When Pb4SnSe5 (lead tin selenide) (space group I4/mmm) (+2% biaxial strain parallel to (001)) is calculated with HSE06 hybrid DFT, the theoretical band gap is 0.61 eV.

We ran PET-MAD-S 1.6 (machine-learned potential) on CsHg4As3 (space group P4/mmm) and found that its shear modulus (Hill average) is 9.50 GPa, its Young's modulus (Hill average) is 25.15 GPa, its elastic constant C11 is 45.42 GPa, its elastic constant C12 is 17.11 GPa, its elastic constant C13 is 17.69 GPa and its elastic constant C33 is 26.20 GPa.

When Ti4Ta4CN7 (space group Amm2) is calculated with GGA-PBE (remark: doubtful: it includes the strain energy of another functional's geometry), the formation energy is -1.48 eV per atom.

We ran r2SCAN meta-GGA on LuGaO3 (lutetium gallium oxide) (space group C2/m) and found that its theoretical smallest direct gap is 3.553 eV.

We ran MACE-MPA-0+D3(BJ) (machine-learned potential) on Sc2BiAlO6 (scandium bismuth aluminum oxide) (space group R3) and found that its elastic constant C44 is 76.58 GPa, its Poisson's ratio (Hill average) is 0.287, its longitudinal speed of sound in a polycrystal is 6.477 km/s, its transverse speed of sound in a polycrystal is 3.539 km/s and its elastic Debye temperature is 518.7 K.

We ran DFT-LDA on a sheet of Al4N3Cl3 (on the lattice of Ga4N3Cl3) and found that its theoretical smallest direct gap is 3.192 eV.

We ran GGA-PBE on ordered PbSe0.5S0.5 (space group P4/mmm) (uniaxial [001] strain of +1.6%) and found that its theoretical band gap is 0.38 eV. Experimentally, unstrained PbSe0.5S0.5 (alloy, Fm-3m) has a band gap of 0.33 eV (300 K).

We ran GGA-PBEsol on Zn2HfZrO6 (zinc hafnium zirconium oxide) (space group Fm-3m) and found that its formation energy is -1.97 eV per atom.

We ran HSE06@PBE on InAlO3 (indium aluminum oxide) (space group Imma) (-2% biaxial strain parallel to (010)) and found that its theoretical smallest direct gap is 3.432 eV.

We ran LDA (VWN) on Co3Te4 (cobalt telluride) (space group Fd-3m) and found that its magnetic moment is 0.00 μB per atom.

When K5AgTe3 (potassium silver telluride) (space group P-62m) (pressure: 1 GPa) is calculated with GGA-PBEsol, the theoretical smallest direct gap is 1.141 eV.

We ran GGA-PBE on Cu2AlGaO4 (copper aluminum gallium oxide) (space group P-3m1) and found that its lowest optical phonon at the zone centre (negative if imaginary) is 61.00 cm⁻¹, its mean electronic relative permittivity is 5.643 and its long-wavelength refractive index (mean over directions) is 2.375.

When GaAl2BAs4 (space group P3m1) is calculated with SevenNet-0 (machine-learned potential), the shear modulus (Hill average) is 29.48 GPa, the Young's modulus (Hill average) is 77.20 GPa, the elastic constant C11 is 99.63 GPa, the elastic constant C12 is 48.10 GPa, the elastic constant C13 is 42.26 GPa and the elastic constant C33 is 149.3 GPa.

We ran GGA-PBE on B20 CoSi (space group P213) and found that its formation energy is -0.61 eV per atom. In experiments on CoSi (P213), the formation enthalpy is -100 kJ/mol, or -0.52 eV/atom (298 K).

When Li5TaO5 (lithium tantalum oxide) (space group C2/m) (uniaxial [100] strain of -0.8%) is calculated with GGA-PBE, the longest distance from Ta to its first shell of neighbours is 2.016 Å and the mean transverse strain is 0.134 %.

When Cr2MoN3 (chromium molybdenum nitride) (space group P-62c) is calculated with BLYP (remark: doubtful: it includes the strain energy of another functional's geometry), the formation energy is -0.34 eV per atom.

When LaZnPO (space group P4/nmm) (+0.5% biaxial strain parallel to (100)) is calculated with GGA-PBE, the lowest optical phonon at the zone centre (negative if imaginary) is 55.96 cm⁻¹.

We ran GGA-PBE on the Pt-Ni-Ga-Al compound PtNi2GaAl2 (space group Cmmm) and found that its formation energy is -0.60 eV per atom.

We ran GGA-PBEsol on ordered Al0.2Sc0.8N (space group R-3m) (remark: doubtful: the gap is so narrow that the bands may be crossed or inverted) and found that its theoretical band gap is 0.04 eV.

We ran GGA-PBE on B20 NiSi (space group P213) ((001)-plane biaxial strain: +1.6%, cell clamped out of plane) and found that its theoretical band gap is 0.00 eV. Measurements on unstrained NiSi (Pnma) find a band gap of 0 eV (metallic, no gap).

When B6P (space group R-3m) (+2% biaxial strain parallel to (10-10)) is calculated with GGA-PBEsol, the static dielectric constant is 7.9.

When MoReTe4 (molybdenum rhenium telluride) (space group P-6m2) (pressure: 3 GPa) is calculated with PBE+D3(BJ), the magnetic moment is 0.00 μB per atom.

When LaNi2Si (lanthanum nickel silicide) (space group R-3m) is calculated with GGA-PBEsol, the formation energy is -0.67 eV per atom.

We ran GGA-PBEsol on vacancy-ordered double perovskite Rb2SnBr6 (pressure: 1 GPa) (remark: doubtful) and found that its mean electronic relative permittivity is 3.929 and its long-wavelength refractive index (mean over directions) is 1.982.